Bi2Sb2S3Te3, 2D sheet by DFT-PBEsol => a 4.101 Å, lattice constant b 7.121 Å, geometric thickness (center to center of the outermost atoms) 7.268 Å
CdO (cadmium oxide) (space group Fm-3m) by PBE+D3(BJ) => atomic volume 13.4 Å³ per atom; vs experiment: volume 12.94 Å³/atom (diffraction)
SnMoS2Se2 (space group P3m1), Sb atom occupying a Sn lattice site (Sb(Sn)), 1 of 4 replaced by DFT (LDA) => substitutional energy 0.31 eV
InAlN2 (indium aluminum nitride) (space group P3m1), C atom occupying a N lattice site (C(N)) (site 5 of 6), dopant: C, 5.56% by DFT-PBEsol => a 3.314 Å, unit cell dimension c 16.39 Å, average nearest-neighbor distance at the 4-coordinate dopant site 2.069 Å, volumetric strain based on volume per atom 0.508 %
HfSi (hafnium silicide) (space group P63/mmc) by DFT-PBE => formation energy from the elements -0.44 eV per atom; vs experiment: HfSi (Pnma): formation enthalpy -34 kcal/mol (298 K, listed as formation energy)
ThOs2Si2 (thorium osmium silicide) (space group I4/mmm), Co atom occupying an Os lattice site (Co(Os)), 1 of 10 replaced by DFT-PBEsol => substitutional energy -0.16 eV
CaI2 (calcium iodide) (space group Pnnm), (001) face, 13.7 Å slab by HSE06@PBE => EA 1.96 eV
Ni-Cu compound Ni3Cu (space group C2/m) by LAK => magnetic moment 0.54 μ_B/atom
BaSrZrTiO6 (space group F-43m) by DFT (LDA) => harmonic mean of the directional hole effective masses 1.160 m₀
WMoN2 (tungsten molybdenum nitride) (space group P3m1), neutral W vacancy (V(W)) (site 1 of 2), simulation box of 32 atoms by DFT-PBEsol => average outward relaxation of the first-neighbor shell around the defect -0.009 Å, maximum host-atom displacement Δr_max 0.148 Å
MoSe2 (molybdenum selenide), neutral Mo vacancy (V(Mo)) in a sheet, simulation box of 36 atoms by DFT-PBEsol (remark: doubtful: the moment doesn't fit the electron count, so bands are partly filled on this k-mesh) => total spin moment per cell 2.489 Bohr magnetons, max. atomic spin moment ms 0.114 Bohr magnetons
In3GaPAs3 (space group Pmm2), neutral P on the In site (P(In)) (next to 4 As), 32-atom cell, chemical potentials of the pure elements by DFT-PBEsol => defect formation energy 1.92 eV